Calculations on CaFe3O4 (Pm-3m, no. 221) (120° magnetic order) with HSEsol yield a magnetic moment per atom of 0.03 μ_B/atom.
Calculations on In2Ga2AlSb5 (C2221) with r2SCAN meta-GGA yield a mean atomic volume of 31.4 Å^3/atom.
With GW (G₀W₀@PBEsol), we obtain for Na2NiO3 (C2/m, no. 12) a calculated minimum direct band gap of 1.859 eV.
Calculations on Ga6As3P2Sb (Cm, no. 8) (ε_[001] = +2%, uniaxial) with r2SCAN meta-GGA yield a unit-cell parameter a of 6.960 Å, a lattice parameter b of 11.97 Å, a lattice parameter c of 7.146 Å, a ρ_calc of 4.909 g cm⁻³, a nearest-neighbor distance averaged over all atoms of 2.432 Å and a d_min(As–first shell) of 2.369 Å.
In experiments on Cd2EuSb2 (P-3m1), the band gap is 0.52 eV (4 K, infrared transmission edge). With DFT (PBEsol), we obtain for Cd2EuSb2 (P-3m1, no. 164) a calculated band gap Eg of 0.00 eV.
Calculations on RbScTe2 (P63/mmc) with HSE06 hybrid DFT (remark: without LO-TO splitting) yield a highest-frequency Γ mode without LO–TO splitting of 252 cm^-1.
With r2SCAN+D3(BJ), we obtain for TiPt2S2Se4 (Cm, no. 8) (shear strain of +3% between the [100] and [010] directions) a strain energy per atom of 2.696 meV atom⁻¹ and a shear stress τ of 1.389 GPa.
Calculations on CaLi2Al (P63/mmc) with HLE17 yield an electronic density of states near the Fermi level (within about 0.2 eV) of 0.586 states/eV per atom.
With HSE06+D3(BJ), we obtain for Nb3TeI7 (P3m1, no. 156) (ε_[11-20] = +0.8%, uniaxial) a calculated band gap Eg of 1.20 eV.
Calculations on Pd4NiCuSn2 (Pmmm, no. 47) with SevenNet-0 (machine-learned potential) yield a ΔHf of -0.38 eV atom⁻¹.
Calculations on C12Cl8N4O2 (C2/m, no. 12) with HSE06+D3(BJ) yield a ΔHf of 0.04 eV atom⁻¹.
Calculations on Co5PtCu (I4mm, no. 107) with HSE06 hybrid DFT (remark: doubtful: it includes the strain energy of another functional's geometry) yield a ΔHf of -0.10 eV atom⁻¹.
Calculations on Tl2NaSbO4 (I-4, no. 82) with DFT (PBEsol) yield a wavenumber of the lowest-lying optical phonon at the Brillouin zone centre (negative if imaginary) of -54.38 cm^-1, an average ε∞ of 4.945 and a long-wavelength index of refraction (isotropic average) of 2.224.
Calculations on PbVO3 (P21/m, no. 11) with BEEF-vdW yield a magnetic moment per atom of 0.20 μ_B/atom.
Calculations on ZrNbPt2Pd4 (P4/mmm, no. 123) with TPSS yield a R(589 nm) of 61.70 %, an index of refraction n for 589 nm light of 5.144, an optical constant k at λ = 589 nm of 3.997, an index of refraction n for 193 nm light of 1.094 and an optical constant k at λ = 193 nm of 2.023.
With DSH, we obtain for In2ZrCl6 (R-3, no. 148) (lattice fixed to that of In2ZrBr6) a calculated minimum direct band gap of 4.843 eV.
Calculations on Nb2TiMo (P4/mmm) with PET-OMat-S (machine-learned potential) yield a mean atomic volume of 17.3 Å^3/atom.
Calculations on HfCrIr6 (P4/mmm, no. 123) with r2SCAN meta-GGA yield a magnetic moment per atom of 0.15 μ_B/atom.
With PET-OMat-S (machine-learned potential), we obtain for Ag2MnGeSe4 (I-42m, no. 121) a G_VRH of 15.90 GPa, a Hill-averaged Young's modulus of 43.03 GPa, a C11 of 59.99 GPa, a C12 of 43.51 GPa, a C13 of 42.00 GPa and a C33 of 65.71 GPa.
With r2SCAN meta-GGA, we obtain for CrV2Te4 (C2/m, no. 12) an electronic density of states near the Fermi level (within about 0.2 eV) of 0.447 states/eV per atom, a spin polarization around the Fermi energy of 23.13 % and a highest spin moment of any atom of 3.141 μ_B.
Calculations on Nd2MnO4 (I4/mmm, no. 139) (lattice fixed to that of Nd2CuO4) with PBEsol+SOC yield a magnetic moment per atom of 1.31 μ_B/atom.
When Kr (solid) at ambient pressure is measured, the band gap is 11.6 eV (ionization to conduction band bottom). Calculations on krypton (Kr) (Im-3m, no. 229) (under 2 GPa) with HSE06+D3 yield a calculated band gap Eg of 8.83 eV.
Calculations on SbGaO3 (Cm, no. 8) with DFT (PBEsol) yield a transverse acoustic velocity vT in polycrystalline form of 2.582 km/s and a θD from the mean sound velocity of 365.2 K.
Calculations on Rh8Co (I4/mmm, no. 139) with PET-OMat-S (machine-learned potential) yield a C44 of 168.0 GPa, a Hill-averaged Poisson ratio of 0.250, a polycrystalline longitudinal elastic wave velocity vl of 5.837 km/s, a transverse acoustic velocity vT in polycrystalline form of 3.369 km/s and a θD from the mean sound velocity of 464.8 K.